Computed values

Mg2Pb in Fm-3m (at 4 GPa) was studied in PBE, where its volume per atom equals 25.2 Å³/atom. As measured, Mg2Pb (Fm-3m) at ambient pressure has a volume of 26.38 Å³/atom (293 K, diffraction).
Within MACE-MPA-0+D3(BJ) (machine-learned potential), trigonal AlGa₂P₂N in P3m1 ((112̄0)-plane biaxial strain: -1.5%) is found to have a volume per atom of 16.7 Å³/atom.
M-TaYO₄ was studied in MACE-MPA-0+D3(BJ) (machine-learned potential), where its volume per atom equals 12.4 Å³/atom. In the lab, TaYO4 (P2/c) shows a volume of 12.21 Å³/atom (diffraction).
orthorhombic niobium tungsten molybdenum sulfide (Nb₂WMoS₈) in Pmm2 ((010)-plane biaxial strain: -1%) was studied in PBE+D3(BJ), where its volume per atom equals 17.7 Å³/atom.
Within PBEsol, monoclinic Fe₅Pt₂ intermetallic in C2/m is found to have a volume per atom of 12.7 Å³/atom.
Au4TiS4 in I-42m was studied in PBEsol, where its volume per atom equals 21.0 Å³/atom.
Within r²SCAN, trigonal WSiC₂ in P3m1 is found to have a volume per atom of 11.6 Å³/atom.
Within Vashishta (force field), 24R-SiC in R3m (at 1.5 gigapascals) is found to have a volume per atom of 10.3 Å³/atom. Experiment gives SiC (24-layer polytype, R3m) at ambient pressure a volume of 10.37 Å³/atom (diffraction).
trigonal HfSiC₂ in P3m1 was studied in PET-OMat-S+D3(BJ) (machine-learned potential), where its volume per atom equals 13.0 Å³/atom.
Within MACE-MPA-0 (machine-learned potential), trigonal titanium tantalum aluminum carbide (Ti₃Ta₃Al₂C₄) in P3m1 ((101̄0)-plane biaxial strain: +0.5%) is found to have a volume per atom of 12.9 Å³/atom.
Within PBE+D3, AlN in F-43m is found to have a volume per atom of 10.5 Å³/atom. When AlN (P63mc) is measured, the volume is 10.43 Å³/atom (diffraction).
orthorhombic titanium niobium oxide (TiNbO₄) in Imm2 was studied in SevenNet-l3i5 (machine-learned potential), where its volume per atom equals 18.6 Å³/atom.
rhombohedral AgAl intermetallic in R3̄m was studied in EAM (force field) (remark: doubtful: it relaxed to a cell whose proportions differ from the given one's by over 8%), where its volume per atom equals 16.6 Å³/atom.
Within PBEsol, rhombohedral B₅P₃As₂ in R3m (uniaxial [0001] strain of +3%) is found to have a volume per atom of 12.7 Å³/atom.
Within PBE, hexagonal Zr₆AgGa₂ intermetallic in P6̄2m is found to have a volume per atom of 21.1 Å³/atom.
HfSeS in P-3m1 was studied in LDA, where its volume per atom equals 21.9 Å³/atom.
Within PET-OMAD-S (machine-learned potential), Pt2CuAl in P4/mmm (-1.5% uniaxial strain along [110]) is found to have a volume per atom of 13.5 Å³/atom.
tetragonal strontium calcium hafnium oxide (SrCaHf₂O₆) in P4/mmm was studied in PET-MAD-S 1.6 (machine-learned potential), where its volume per atom equals 13.7 Å³/atom.
Within PBEsol, tetragonal strontium zirconium hafnium oxide (Sr₂ZrHfO₆) in P4/mbm is found to have a volume per atom of 13.6 Å³/atom.
BaIn2P2 in P63/mmc was studied in PBEsol, where its volume per atom equals 27.2 Å³/atom. Experimentally, BaIn2P2 (P21/m) has a volume of 26.92 Å³/atom (90 K, diffraction).
trigonal In₄PAsSb₂ in P3m1 ((0001)-plane biaxial strain: -0.75%) was studied in MACE-MPA-0+D3(BJ) (machine-learned potential), where its volume per atom equals 30.5 Å³/atom.
Within PBEsol, rhombohedral Ru₂Cu₃ intermetallic in R3̄m is found to have a volume per atom of 12.5 Å³/atom.
Within SevenNet-0 (machine-learned potential), trigonal AlIn₂As₂Sb in P3m1 is found to have a volume per atom of 29.6 Å³/atom.
Within SevenNet-0 (machine-learned potential), orthorhombic magnesium zinc oxide (MgZn₂O₃) in Imm2 (uniaxial [001] strain of -1.2%) is found to have a volume per atom of 12.4 Å³/atom.